Computed values

Q: What does optB88-vdW give for Al2 Hf1 Zn1 [P4/mmm]?
A: The V/N is 16.8 Å³ per atom.

Task: estimate the r2SCAN0 result for Ag2 Ge1 S3 [Cc].
Answer: V/N 22.2 Å³ per atom
In the lab, Ag2 Ge1 S3 (Cmc21) shows a volume of 22.06 Å³/atom (diffraction).

Task: estimate the PBEsol result for Ga1 O1 Sc2 Y1 [P4/mmm].
Answer: V/N 17.4 Å³ per atom

Task: estimate the SevenNet-l3i5 (machine-learned potential) result for As2 Ga3 N1 [P3m1] (at 3 GPa).
Answer: V/N 18.6 Å³ per atom

Q: What does SevenNet-l3i5 (machine-learned potential) give for Ir1 Nb1 Ni1 Zn1 [I-4m2]?
A: The V/N is 14.4 Å³ per atom.

Task: estimate the SevenNet-l3i5 (machine-learned potential) result for Ba1 Br2 Mg1 O2 Pb1 [Cm].
Answer: V/N 24.7 Å³ per atom

Q: What does PET-OMat-S (machine-learned potential) give for Cd1 Sn1 Te4 Zn2 [C2/m] (+3% biaxial strain in the (010) plane)?
A: The V/N is 28.0 Å³ per atom.

Q: What does PBEsol give for NiCu2In [P4/mmm]?
A: The V/N is 13.2 Å³ per atom.